CaBe4O5 in C2, monoclinic by r2SCANh => formation energy -2.97 eV per atom
ThReB4 in Cmmm by r²SCAN => net magnetic moment 0.00 μB per atom
KRhF4 in C2/c, monoclinic by HSE06 => computed least direct gap 3.21 eV
MnV4O5 in C2/m by r2SCAN+U => volume 10.2 Å³ per atom
Cs2KTiF6 in Immm, orthorhombic by r2SCAN+U => volume 18.9 Å³ per atom [experiment: Cs2KTiF6 (Fm-3m): volume = 18.93 Å³/atom (diffraction)]
cubic spinel CdCr2O4, double counting: following, kelvin: 600 by PBEsol+DMFT at 600 K => magnetic ions' share of the states at the poorer edge of the gap by DMFT, taken as 0 if there is no gap or a wide band sets it 82 %, mean lasting moment of the Cr atoms by DMFT 2.9 μB
MnF2 in Fd-3m, cubic by r²SCAN => net magnetic moment 0.00 μB per atom
Pr6O8(O2) in P1, triclinic by r²SCAN (remark: 4f moments left out) => net magnetic moment 0.00 μB per atom